First-principles data

compound  space group  system  expt.  method  result
perovskite lanthanum lutetium oxide  -  temperature: 300, grain: 20, mass of: Lu, mass: 27.0  -  Boltzmann equation in the hybrid HSE06, with Lu's mass set to 27  direction-averaged κ_L (20 nm grains, 300 K, HSE06 phonon BTE, one element's mass modified) 1.81 W m⁻¹ K⁻¹
zinc-blende GaN  F-43m  -  GaN (phase not stated): hole mass 0.6 m_e (4 K)  a calculation of effective masses (r²SCAN on HSE06's structure, without spin-orbit coupling)  minimum VB1–VB2 splitting over states near the VBM 0.00 eV; smallest principal effective mass of holes 0.92 m0; m_h* along the heaviest direction 0.92 m0; splitting between the spin-up and spin-down valence band maxima 0.00 eV; separation ΔE between the top valence band and the next lower band at the hole band edge 0.00 eV
antiperovskite Ce3AlN  -  -  -  DFT-r2SCAN  shear modulus G 47 GPa; modulus of elasticity in tension 113 GPa
Ba2Au7In12  P-6  -  -  DFT-r2SCAN  imaginary part of the interband dielectric function averaged over 800–2500 nm 70.7; average C_abs/V of a small sphere in water (λ = 700–1350 nm) 2.76 μm² per μm³; average C_abs/V of a small sphere in water (λ = 400–700 nm) 13.8 μm² per μm³
Sn7GeO16  Immm  -  -  AMSET without the carriers' screening of phonons (r²SCAN's bands fitted to HSE06's, with spin-orbit coupling)  μ_n at 900 K from AMSET 26 cm² V⁻¹ s⁻¹; AMSET-calculated power factor (PF) at 900 K, maximised over electron concentration 2.8 μW/(cm K²); n-type Seebeck coefficient S (10¹⁹ cm⁻³, 900 K, AMSET) -239 μV/K; peak n-type ZT at 900 K with an assumed lattice thermal conductivity 0.20; electron mobility μ_e at 900 K along the second-highest-mobility axis (AMSET) 23 cm² V⁻¹ s⁻¹; Fröhlich scattering rate for electrons in the pristine material at 900 K 268.1 per ps
WRu4Ga3  #166  -  -  rev-vdW-DF2  density 11.82 g/cm3; energy relative to competing phases -20 meV/atom; Fermi-level density of states 0.33 per eV per atom
HgAl4As4S  #160  -  -  DFT-r2SCAN  magnetic moment 0.00 μB per atom
bcc Fe  Im-3m  -  ordered moment 2.2 μB (for Fe, by neutron scattering), saturation magnetisation 2.2 T (bcc)  DFT-r2SCAN  largest local moment 2.81 μB; magnetisation μ_0M 2.62 T; abs(P(E_F)) 66 %; energy change from FM to the most stable non-FM ordering 365 meV per magnetic atom